Crystal; Space group; System; Functional; Result; measured
CsNaPb2Br6; P4/mmm; at 3 GPa; HSEsol; theoretical smallest direct gap 1.917 eV; -
wolframite NiO4W; -; spins alternating (100) planes; DFT-HSE06; theoretical band gap 3.81 eV; NiO4W (monoclinic wolframite, P2/c): band gap 3.0 eV (powder, 300 K, optical absorption)
GaMn3N; Pm-3m; spins ferromagnetic; SCAN; theoretical band gap 0.00 eV; -
Mg5O7Zn2; C2/m; -; optB86b-vdW; hole mass (harmonic mean over directions) 1.587 m_e; -